Computed values

Compound, Space group, Case, Theory, Remark, Result, experiment
AlB₃P₄, "P-43m, No. 215", -, DFT-PBEsol, -, average volume per atom 13.7 Å³/atom, -
PdTaNbS₆, "Cm, No. 8", "2D sheet, 1 layer", rev-vdW-DF2, -, DOS near E_F (about ±0.2 eV) 0.162 states/eV per atom, -
half-Heusler NiMnSb, F-43m, "(110) surface, 4.2 Å film", DFT-PBE, -, net magnetic moment μ 1.34 μB/atom, -
α-cristobalite silica, "P4₁2₁2, No. 92", -, DFT-HSE06, -, theoretical minimum direct energy gap 7.398 eV, "SiO2 (P42/mnm): optical gap = 8.75 eV (single crystal, 290 K, optical absorption threshold)"
AgTcO4, I41/a, -, DFT-HSE06, -, theoretical energy band gap 2.16 eV, -
In₄GaAlP₆, "Pm, No. 6", "neutral Hᵢ, 24-atom cell, from the pure elements", DFT-PBE, doubtful, energy of formation 1.58 eV, -
titanium monosilicide, "Cmmm, No. 65", -, SevenNet-l3i5 (machine-learned potential), -, average volume per atom 14.7 Å³/atom, -
ThPd, "Pnma, No. 62", "(001)-oriented surface, 14.5 Å film", DFT-r2SCAN, -, work function Φ 3.02 eV, -
Sn2S2SeTe, Cm, "sheet, 1 layer", DFT (LDA), -, DOS near E_F (about ±0.2 eV) 0.212 states/eV per atom, -
InGaSeTe, "R3m, No. 160", -, LDA (VWN), -, direction-averaged hole mass m_h (harmonic mean) 0.138 m0, -
InAlPSb, P3m1, "(11-20) surface, 8.5 Å film", DFT-PBEsol, -, surface energy 0.31 J m⁻², -
CuPt-ordered GaInSb₂, -, -, DFT (LDA), -, cell parameter a 4.418 Å; cell parameter along the c axis 21.72 Å; mass density 5.808 g cm⁻³; nearest-neighbor distance averaged over all atoms 2.665 Å; average distance d_avg from In to the 4 nearest atoms 2.758 Å, -
ZnGeSb₂, "P-4m2, No. 115", "2D sheet, 1 layer", rev-vdW-DF2, -, work function Φ 4.50 eV, -
Al₃BP₄, "P-43m, No. 215", -, DFT-PBEsol, -, theoretical energy band gap 1.00 eV, -
Pt₂SSe₃, "P3m1, No. 156", "Te_{Se} (site 1 of 3), 1 in 12", DFT-r2SCAN, -, DOS near E_F (about ±0.4 eV) 0.207 states/eV per atom, -
Ga2AsSb, P3m1, "(11-20) surface, 6.3 Å film", DFT-r2SCAN, -, electron affinity (EA) 4.53 eV, -
MgZn₂O₃, "Imm2, No. 44", "(010)-oriented surface, 14.7 Å film", RPBE+U, doubtful: it includes the strain energy of another functional's geometry, surface energy 0.79 J m⁻², -
TaNbC, "P3m1, No. 156", -, DFT-r2SCAN, -, cell parameter a 3.123 Å; cell parameter along the c axis 4.965 Å, -
CoFe, -, "slab cut parallel to the (010) plane, about 12 Å thick ({110} on the underlying cubic axes), with Mn for the outermost Fe", DFT-PBEsol, -, net magnetic moment μ 2.24 μB/atom, -
Sn₄GeSeTe₄, "R3m, No. 160", "(11-20)-oriented surface, 6.5 Å film", DFT-r2SCAN, -, theoretical minimum direct energy gap 0.794 eV, -
Ca4Te3Se, Pm-3m, "Sr substituting for Ca (next to 2 Se and 4 Te), 1 in 16", DFT-PBEsol, -, theoretical widest DOS gap near the Fermi level E_F 1.428 eV; theoretical E_gap (HOMO-LUMO) 1.428 eV, -
CaYAgGe, "C2/m, No. 12", "(100)-oriented surface, 5.5 Å film", DFT-PBE, -, surface energy 0.60 J m⁻², -
Co2NiCu2, Immm, "(001) surface, 18.6 Å film", DFT (LDA), -, theoretical energy band gap 0.00 eV, -
In₄GaAs₃Sb₂, "Cm, No. 8", -, rev-vdW-DF2, -, enthalpy of formation -0.13 eV atom⁻¹, -